rhombohedral Y6ScAlN8 (R-3m, rhombohedral) by PET-OMAD-S (machine-learned potential) → energy of formation -1.75 eV/atom
tetragonal PdMnSb (I-4m2, tetragonal) by GGA-PBE (remark: not the ground state) → energy of formation -0.22 eV/atom
orthorhombic Zr3AlN (Cmcm, orthorhombic), -1% biaxial strain in the (001) plane by GGA-PBE → lattice constant a 3.335 Å, lattice constant b 11.46 Å, lattice constant c 9.076 Å, density 6.027 g/cm³, mean distance to the nearest neighbour 2.389 Å, shortest distance from N to its first shell of neighbours 2.248 Å; vs measured: Zr3AlN (Cmcm): a = 3.369, b = 11.498, c = 8.982 Å (single crystal, single-crystal X-ray diffraction, on the paper's own axes)
monoclinic Pb2SbTaS6 (C2/m, monoclinic) by PBE0 → theoretical band gap 1.50 eV
trigonal ordered Sn0.25Ge0.75 (P3m1, trigonal) by GFN1-xTB (tight binding) (remark: without LO-TO splitting) → top optical phonon 249 cm-1
rock-salt ScN (Fm-3m, cubic) by GGA-PBEsol → shear modulus (Hill average) 168.7 GPa, Young's modulus (Hill average) 401.1 GPa, elastic constant C11 434.9 GPa, elastic constant C12 105.0 GPa, elastic constant C44 171.2 GPa, Poisson's ratio (Hill average) 0.189
hexagonal W3HfS4Se4 (P-6m2, hexagonal) by GFN1-xTB (tight binding) → shear modulus (Hill average) 28.98 GPa, Young's modulus (Hill average) 73.98 GPa, elastic constant C11 156.4 GPa, elastic constant C12 42.53 GPa, elastic constant C13 14.02 GPa
tetragonal ordered Ta2.5Nb0.5Sb (P-4m2, tetragonal), -1% biaxial strain in the (001) plane by LDA → density of states within about 0.2 eV of the Fermi level 0.370 states/eV per atom